{"formula": "ZrTiPd2Cu2Al2", "sg": "P-4m2", "case": "+0.75% uniaxial strain along [001]", "xc": "SevenNet-l3i5 (machine-learned potential)", "mean atomic volume [Å^3/atom]": 15.3}
{"formula": "GaSBr", "sg": "Amm2", "xc": "HSE06+D3", "mean atomic volume [Å^3/atom]": 30.5}
{"formula": "barium zinc sulfide (Ba₂ZnS₃)", "sg": "Pnma", "measured": "volume 26.74 Å³/atom (diffraction)", "xc": "PET-OMat-S (machine-learned potential)", "mean atomic volume [Å^3/atom]": 27.5}
{"formula": "Sc-Hf-Ag compound Sc₃HfAg₄", "sg": "P4/mmm", "xc": "vdW-DF", "mean atomic volume [Å^3/atom]": 20.7}
{"formula": "C₂CrN₂Nb₃", "sg": "P3m1", "xc": "r²SCAN", "mean atomic volume [Å^3/atom]": 10.5}
{"formula": "monochlorosilane", "sg": "Cmc2₁", "xc": "r2SCAN+D3(BJ)", "mean atomic volume [Å^3/atom]": 15.8}
{"formula": "ordered Mg₀.₄Hg₀.₄Zn₀.₂S", "sg": "R3m", "xc": "PBEsol", "mean atomic volume [Å^3/atom]": 23.0}
{"formula": "Sn4Zn2S3Se3", "sg": "C2/m", "case": "at 6 GPa", "xc": "PBEsol", "mean atomic volume [Å^3/atom]": 20.6}
{"formula": "BiInO₈Sb₂", "sg": "I4̄", "xc": "r²SCAN", "mean atomic volume [Å^3/atom]": 12.7}
{"formula": "Ge₅MoSiTi₂", "sg": "C2", "xc": "PET-OMAD-S (machine-learned potential)", "mean atomic volume [Å^3/atom]": 14.9}
{"formula": "tin diselenide", "sg": "R3̄m", "measured": "SnSe2 (P-3m1): volume 25.73 Å³/atom (diffraction)", "xc": "r2SCAN+D3(BJ)", "mean atomic volume [Å^3/atom]": 26.7}
{"formula": "BaCuSbTe₃", "sg": "P2₁/m", "xc": "r²SCAN", "mean atomic volume [Å^3/atom]": 33.1}
{"formula": "C₄H₁₂F₄O₂S₂Sn₂", "sg": "P1̄", "case": "at a pressure of 1.5 GPa", "measured": "C4H12F4O2S2Sn2 (P-1) at ambient pressure: volume 11.90 Å³/atom (100 K, diffraction)", "xc": "r2SCAN+D3(BJ)", "mean atomic volume [Å^3/atom]": 10.5}
{"formula": "Co2Ni2Cu3", "sg": "Imm2", "xc": "PET-OMat-S (machine-learned potential)", "mean atomic volume [Å^3/atom]": 11.2}
{"formula": "Ti2Mo5", "sg": "C2/m", "xc": "HSE06", "mean atomic volume [Å^3/atom]": 15.5}
{"formula": "O₂Sb₂Se", "sg": "Immm", "xc": "MACE-MPA-0 (machine-learned potential)", "mean atomic volume [Å^3/atom]": 21.3}
{"formula": "C₁₈H₁₀Cl₂O₂S₂", "sg": "P1̄", "case": "uniaxial [100] strain of +1.5%", "measured": "unstrained C18H10Cl2O2S2 (P-1): volume 11.20 Å³/atom (130 K, diffraction)", "xc": "PET-OMAD-S+D3(BJ) (machine-learned potential)", "mean atomic volume [Å^3/atom]": 10.7}
{"formula": "ordered Ge₀.₈₇₅Si₀.₁₂₅", "sg": "P4̄m2", "case": "-1.6% (001) biaxial strain", "xc": "Tersoff (force field)", "mean atomic volume [Å^3/atom]": 21.8}
{"formula": "V-Pd-Ag compound V₂PdAg", "sg": "P4/mmm", "xc": "HSE06", "mean atomic volume [Å^3/atom]": 14.4}
{"formula": "ZnGa2S4", "sg": "P-3m1", "xc": "r2SCAN+D3(BJ)", "mean atomic volume [Å^3/atom]": 20.2}
{"formula": "Ta-Pt compound TaPt₃", "sg": "Pm3̄m", "measured": "TaPt3 (Pmmn): volume 15.39 Å³/atom (diffraction)", "xc": "PBEsol", "mean atomic volume [Å^3/atom]": 15.4}
{"formula": "NaIn3As2S2", "sg": "P-4m2", "xc": "r²SCAN", "mean atomic volume [Å^3/atom]": 27.8}
{"formula": "CaO₆RaSbSc", "sg": "F4̄3m", "xc": "PBEsol", "mean atomic volume [Å^3/atom]": 13.5}
{"formula": "hafnium niobium indium carbide (HfNbInC)", "sg": "P3̄m1", "xc": "HSE06", "mean atomic volume [Å^3/atom]": 16.6}
{"formula": "C₅Ge₆Si₅", "sg": "Cm", "xc": "SevenNet-0 (machine-learned potential)", "mean atomic volume [Å^3/atom]": 14.7}
{"formula": "CuMgSTe", "sg": "P4/mmm", "case": "at a pressure of 3 GPa", "xc": "SCAN", "mean atomic volume [Å^3/atom]": 18.9}
{"formula": "Sr-Mg-Ag compound SrMgAg₅", "sg": "I4̄m2", "xc": "HSE06", "mean atomic volume [Å^3/atom]": 21.3}
{"formula": "Ir2Sn", "sg": "Pnma", "xc": "r²SCAN", "mean atomic volume [Å^3/atom]": 16.0}
{"formula": "Au-Cu-Ag compound AuCu₂Ag", "sg": "I4̄m2", "xc": "r2SCAN+SOC", "mean atomic volume [Å^3/atom]": 14.5}
{"formula": "BaNa2GeSSe3", "sg": "Cm", "case": "+1% biaxial strain in the (001) plane", "xc": "PBEsol", "mean atomic volume [Å^3/atom]": 26.2}
{"formula": "Nb-Mn-Rh compound Nb₂Mn₃Rh", "sg": "P6₃/mmc", "xc": "PET-OMat-S (machine-learned potential)", "mean atomic volume [Å^3/atom]": 13.7}
{"formula": "half-Heusler CoGeV", "xc": "PBEsol", "mean atomic volume [Å^3/atom]": 13.5}